Within r2SCAN, F6RaRb [P-3] is found to have an atomic volume of 17.5 Å^3/atom. CTe2 [Cmce] (at 2 GPa) was studied in LDA, where its atomic volume equals 24.7 Å^3/atom. NbNiSi [P4/nmm] was studied in PBEsol, where its atomic volume equals 13.3 Å^3/atom. BiSbTe3 [R3m] was studied in HSE06+D3, where its atomic volume equals 33.3 Å^3/atom. Within rVV10, CuF6Rh [C2/m] (C2/m configuration, 100% heteroatomic pairs) is found to have an atomic volume of 12.8 Å^3/atom. PbNbNO2 [P4/mmm] (at 12 GPa) was studied in PBEsol, where its atomic volume equals 12.5 Å^3/atom. Ca3Y2MoO9 [P-3m1] was studied in PBEsol, where its atomic volume equals 14.4 Å^3/atom. Within PBEsol, niobium digermanide (NbGe2) [I4/mmm] (-1.5% (001) biaxial strain) is found to have an atomic volume of 15.6 Å^3/atom. Within PBEsol, BaSi2 [P4332] (+1.2% biaxial strain in the (001) plane) is found to have an atomic volume of 25.2 Å^3/atom. When unstrained BaSi2 (P-3m1) is measured, the volume is 25.20 Å³/atom (diffraction). C8H20Cu2I2N4S4 [P-1] (under 2 GPa) was studied in r2SCAN+D3(BJ), where its atomic volume equals 10.8 Å^3/atom. Measurements on C8H20Cu2I2N4S4 (P-1) at ambient pressure find a volume of 12.75 Å³/atom (296 K, diffraction). Within HSE06, La6GePb2 [Amm2] is found to have an atomic volume of 32.7 Å^3/atom. A15 SnV3 [Pm-3n] (under uniaxial strain of -3.6% in the [111] direction) was studied in r2SCAN, where its atomic volume equals 15.0 Å^3/atom. As measured, unstrained SnV3 (Pm-3n) has a volume of 15.39 Å³/atom (diffraction). Within PET-MAD-S 1.6 (machine-learned potential), Sc6GeTe4S [C2/m] is found to have an atomic volume of 23.5 Å^3/atom. Within r2SCAN, Au3Mo4O12 [Im-3] (-1% (001) biaxial strain) is found to have an atomic volume of 11.8 Å^3/atom. Within SevenNet-0 (machine-learned potential), CoGeTi [P-62m] (under uniaxial strain of +1.6% in the [0001] direction) is found to have an atomic volume of 13.8 Å^3/atom. TiPd2O6 [P-31m] was studied in MS2, where its atomic volume equals 10.4 Å^3/atom.